Simulation summary

| Compound | Space group | Functional | Calculated energy band gap [eV] | experimental value |
|---|---|---|---|---|
| monoclinic Bi1 S4 Sb3 Te2 | Cm | HISS | 1.06 | - |
| hcp gallium | P63/mmc | WC | 0.00 | Ga (Cmce): band gap 0 eV (a metal, no gap) |